First-principles data

IrSc₂O₆ [P4₂/mnm] | r2SCAN meta-GGA | maximum local spin magnetic moment μ_spin within a sphere 1.10 μB | stabilization energy of the best altermagnetic state over the best competing magnetic state -57 meV per magnetic atom
TiNiZnO₄ [Imma] | r2SCAN+U | maximum local spin magnetic moment μ_spin within a sphere 1.68 μB | stabilization energy of the best altermagnetic state over the best competing magnetic state -11 meV per magnetic atom
RhFeCaAs₂ [I-4m2] | r2SCAN meta-GGA | maximum local spin magnetic moment μ_spin within a sphere 2.62 μB
UGdRa₂O₆ [Fm-3m] | r2SCAN+U | maximum local spin magnetic moment μ_spin within a sphere 6.84 μB
GaCuTiSc [F-43m] | r2SCAN meta-GGA | maximum local spin magnetic moment μ_spin within a sphere 1.00 μB
Sr7Ir4O19 [P-1] | r2SCAN meta-GGA | maximum local spin magnetic moment μ_spin within a sphere 0.98 μB
Mn₂K₃Cl₇ [I4/mmm] | r2SCAN+U+rVV10 | maximum local spin magnetic moment μ_spin within a sphere 4.42 μB
CoCl₂·2H₂O [C2/m] | r2SCAN+U+rVV10 | maximum local spin magnetic moment μ_spin within a sphere 2.58 μB [experimental value: ordered moment = 3.3 μB (for Co)]
Cu₃PbTeO₇ [Pnma] | r2SCAN+U | maximum local spin magnetic moment μ_spin within a sphere 0.69 μB | splitting between spin-up and spin-down bands averaged over the top 1 eV of filled states 0.015 eV | mean spin splitting ⟨ΔEs⟩ of the empty bands (lowest 1 eV) 0.005 eV | stabilization energy of the best altermagnetic state over the best competing magnetic state 0.3 meV per magnetic atom
nickel niobate (NiNb₂O₆) [P321] | r2SCAN+U | maximum local spin magnetic moment μ_spin within a sphere 1.69 μB
C₇H₄FeN₂O₆ [Pna2₁] | r2SCAN+rVV10 | maximum local spin magnetic moment μ_spin within a sphere 3.56 μB | splitting between spin-up and spin-down bands averaged over the top 1 eV of filled states 0.002 eV | mean spin splitting ⟨ΔEs⟩ of the empty bands (lowest 1 eV) 0.006 eV | stabilization energy of the best altermagnetic state over the best competing magnetic state 0.0 meV per magnetic atom
V5Mo2Cr2 [P-1] | r2SCAN meta-GGA | maximum local spin magnetic moment μ_spin within a sphere 1.52 μB
CoCd₂F₆ [P4₂/mnm] | r2SCAN+U | maximum local spin magnetic moment μ_spin within a sphere 2.65 μB | stabilization energy of the best altermagnetic state over the best competing magnetic state -0.5 meV per magnetic atom
RuSr₃NaO₆ [R-3c] | r2SCAN meta-GGA | maximum local spin magnetic moment μ_spin within a sphere 1.58 μB | splitting between spin-up and spin-down bands averaged over the top 1 eV of filled states 0.009 eV | mean spin splitting ⟨ΔEs⟩ of the empty bands (lowest 1 eV) 0.006 eV | stabilization energy of the best altermagnetic state over the best competing magnetic state 8.5 meV per magnetic atom
V₃Se₄ [C2/m] | r2SCAN meta-GGA | maximum local spin magnetic moment μ_spin within a sphere 2.00 μB
PtPd₂V [I4/mmm] | r2SCAN meta-GGA | maximum local spin magnetic moment μ_spin within a sphere 1.46 μB
iron(II) iodide (FeI₂) [C2/m] | r2SCAN+U+rVV10 | maximum local spin magnetic moment μ_spin within a sphere 3.63 μB [experimental value: FeI2 (P-3m1): ordered moment = 3.7 μB (for Fe)]
MnSc₂Ge₂ [C2/m] | r2SCAN meta-GGA | maximum local spin magnetic moment μ_spin within a sphere 3.37 μB
Rh₃MnSr₂As₄ [P-4m2] | r2SCAN meta-GGA | maximum local spin magnetic moment μ_spin within a sphere 3.87 μB
Am5As2O10Cl [C2/m] | r2SCAN meta-GGA | maximum local spin magnetic moment μ_spin within a sphere 5.49 μB
AgCo2F6 [P-1] | r2SCAN+U | maximum local spin magnetic moment μ_spin within a sphere 2.66 μB
NpBr2Cl3 [Imm2] | r2SCAN+rVV10 | maximum local spin magnetic moment μ_spin within a sphere 2.22 μB
La2VZnN [P4/mmm] | r2SCAN meta-GGA | maximum local spin magnetic moment μ_spin within a sphere 1.47 μB
HfInF₆ [Fm-3m] | r2SCAN meta-GGA | maximum local spin magnetic moment μ_spin within a sphere 0.24 μB
Al₈Mn₄La [I4/mmm] | r2SCAN meta-GGA | maximum local spin magnetic moment μ_spin within a sphere 2.96 μB | stabilization energy of the best altermagnetic state over the best competing magnetic state -45 meV per magnetic atom
NiCoSi [Pnma] | r2SCAN meta-GGA | maximum local spin magnetic moment μ_spin within a sphere 1.20 μB | stabilization energy of the best altermagnetic state over the best competing magnetic state -91 meV per magnetic atom
IrRh₂Mn [I-4m2] | r2SCAN meta-GGA | maximum local spin magnetic moment μ_spin within a sphere 3.69 μB
In₂Ir₄EuGe₄ [I-42m] | r2SCAN meta-GGA | maximum local spin magnetic moment μ_spin within a sphere 6.80 μB
Na₂Co(SeO₄)₂·2H₂O [P-1] | r2SCAN+U | maximum local spin magnetic moment μ_spin within a sphere 2.62 μB
Ti8GaSi2 [C2/m] | r2SCAN meta-GGA | maximum local spin magnetic moment μ_spin within a sphere 0.67 μB
Al₂Y₄S [C2/m] | r2SCAN meta-GGA | maximum local spin magnetic moment μ_spin within a sphere 0.11 μB
CoMnLaGe₂ [I-4m2] | r2SCAN meta-GGA | maximum local spin magnetic moment μ_spin within a sphere 3.54 μB